According to OFR2, CsCl-type germanium monotelluride has a density of states within about 0.2 eV of the Fermi level of 0.638 states/eV per atom and a mean Fermi velocity of 9.546 10⁵ m/s.
According to r2SCAN, LaPdGa2Si in I4mm has a density of states within about 0.2 eV of the Fermi level of 0.311 states/eV per atom.
At the HSE12s level, YbNiIn2 in Cmcm shows a density of states within about 0.2 eV of the Fermi level of 0.348 states/eV per atom.
At the PBEsol level, Gd3O2F4 in I4/mmm shows a density of states within about 0.2 eV of the Fermi level of 1.578 states/eV per atom, a spin polarisation near the Fermi level of -92.63 %, a shear modulus (Hill average) of 55.43 GPa, a Young's modulus (Hill average) of 138.4 GPa, an elastic constant C11 of 150.5 GPa and an elastic constant C12 of 16.74 GPa.
According to TASK, Ti2Ta2Nb2C3 in C2/m (-1.5% uniaxial strain along [100]) has a density of states within about 0.2 eV of the Fermi level of 0.378 states/eV per atom.
At the r2SCAN level, Zr2CoRh in Cmmm shows a density of states within about 0.2 eV of the Fermi level of 0.844 states/eV per atom.
According to r2SCAN, TaMo2Ni in R-3m has a density of states within about 0.2 eV of the Fermi level of 0.897 states/eV per atom and a mean Fermi velocity of 3.941 10⁵ m/s.
According to r2SCAN, WIrCoCu in F-43m (at 2 GPa) has a density of states within about 0.2 eV of the Fermi level of 0.549 states/eV per atom, a mean Fermi velocity of 3.139 10⁵ m/s, a spin polarisation near the Fermi level of 64.60 % and a largest spin moment on one atom of 1.389 μB.
At the r²SCAN+SOC level, Zr4BN3 in Pm-3m (P = 2 GPa) shows a density of states within about 0.2 eV of the Fermi level of 0.298 states/eV per atom.
At the r2SCAN level, Mo5Sn in Cmmm (on the lattice of Ta5Sn) shows a density of states within about 0.2 eV of the Fermi level of 1.022 states/eV per atom.
At the r2SCAN level, InGa2 in I4/mmm ((001) in-plane biaxial strain of +3%) shows a density of states within about 0.2 eV of the Fermi level of 0.407 states/eV per atom and a mean Fermi velocity of 14.05 10⁵ m/s.
According to r²SCAN-L, V6CrGe in Pm-3 (P = 6 GPa) has a density of states within about 0.2 eV of the Fermi level of 0.811 states/eV per atom.
At the WC level, NbW2Ge2Si4 in Fmm2 shows a density of states within about 0.2 eV of the Fermi level of 0.287 states/eV per atom.
At the PBEsol level, D03-ordered triiron aluminide shows a density of states within about 0.2 eV of the Fermi level of 0.889 states/eV per atom, a mean Fermi velocity of 2.394 10⁵ m/s, a spin polarisation near the Fermi level of -36.16 %, a largest spin moment on one atom of 2.307 μB, a magnetocrystalline anisotropy (positive for an easy axis) of 0.000 meV/atom and a magnetocrystalline anisotropy per volume (positive for an easy axis) of 0.000 MJ/m³. Measurements on it find an ordered moment of 2.14 μB (ordered bcc, for Fe, Fe site with eight Fe neighbours) and a magnetic anisotropy constant of -0.008 MJ/m³ (D03, 300 K, ordered).
At the LDA level, Sb3Ga2N5 in I-4m2 shows a density of states within about 0.2 eV of the Fermi level of 0.221 states/eV per atom.
At the BEEF-vdW level, V5Se4 in I4/m (in the Cr5Se4 lattice) shows a density of states within about 0.2 eV of the Fermi level of 0.673 states/eV per atom.
At the GAM level, Cu5Li4 in I4/mmm (remark: doubtful) shows a density of states within about 0.2 eV of the Fermi level of 0.358 states/eV per atom.
At the r2SCAN level, NbPtCu4 in F-43m (+3.6% biaxial strain in the (001) plane) shows a density of states within about 0.2 eV of the Fermi level of 0.580 states/eV per atom and a mean in-plane stress, positive in tension of 10.45 GPa.
According to mBEEF, ordered Cd0.6Zn0.4Se0.6Te0.4 in R3m has a density of states within about 0.2 eV of the Fermi level of 0.230 states/eV per atom.
According to HSE12s, TiRu2Al5 in Pmmm has a density of states within about 0.2 eV of the Fermi level of 0.235 states/eV per atom.
At the r2SCAN level, Hf5C4N in R-3m shows a density of states within about 0.2 eV of the Fermi level of 0.137 states/eV per atom, a shear modulus (Hill average) of 200.5 GPa, a Young's modulus (Hill average) of 474.7 GPa, an elastic constant C11 of 520.7 GPa, an elastic constant C12 of 114.8 GPa and an elastic constant C13 of 118.6 GPa.
At the r2SCAN level, Pd2In3 in P-3m1 shows a density of states within about 0.2 eV of the Fermi level of 0.270 states/eV per atom.
At the LAK level, MnCo7 in Fm-3m (+2% (001) biaxial strain, out-of-plane dimension fixed) shows a density of states within about 0.2 eV of the Fermi level of 0.571 states/eV per atom, a spin polarisation near the Fermi level of -58.05 % and a largest spin moment on one atom of 3.366 μB.
At the HSE06 level, Co4N (tetracobalt nitride) in Pm-3m (-2% [001] uniaxial strain) shows a density of states within about 0.2 eV of the Fermi level of 0.072 states/eV per atom, a spin polarisation near the Fermi level of 36.02 % and a largest spin moment on one atom of 2.183 μB. In the lab, Co4N (Pm-3m) shows an ordered moment of 1.43 μB (film, for Co, 300 K, XMCD).
At the SCAN level, Ba2Au4Zn3Ga in P-4m2 shows a density of states within about 0.2 eV of the Fermi level of 0.402 states/eV per atom.
According to HSE06, Ta2MoS4Se2 in P-6m2 ((0001) in-plane biaxial strain of +1.5%) has a density of states within about 0.2 eV of the Fermi level of 0.417 states/eV per atom.
At the PBEsol level, Co2NiAl5 in I4mm (+2.4% [100] uniaxial strain) shows a density of states within about 0.2 eV of the Fermi level of 0.472 states/eV per atom, an energy relative to the unstrained cell of 1.784 meV/atom and a uniaxial stress, positive in tension of 2.425 GPa.
At the HSEsol level, Ta3TiC2Ge2 in P3m1 shows a density of states within about 0.2 eV of the Fermi level of 0.371 states/eV per atom.
According to LDA, InSn2 in I4/mmm has a density of states within about 0.2 eV of the Fermi level of 0.497 states/eV per atom and a mean Fermi velocity of 11.76 10⁵ m/s.
According to PBEsol, Pd2AuNiSn4 in P-3m1 has a density of states within about 0.2 eV of the Fermi level of 0.450 states/eV per atom, a shear modulus (Hill average) of 29.39 GPa, a Young's modulus (Hill average) of 81.29 GPa, an elastic constant C11 of 137.1 GPa, an elastic constant C12 of 103.5 GPa and an elastic constant C13 of 104.7 GPa.
At the MS0 level, ordered RuIn0.2Al0.8 in P4/mmm shows a density of states within about 0.2 eV of the Fermi level of 0.837 states/eV per atom.
At the MS-PBEl level, RhAgPtAl5 in P3m1 shows a density of states within about 0.2 eV of the Fermi level of 0.202 states/eV per atom.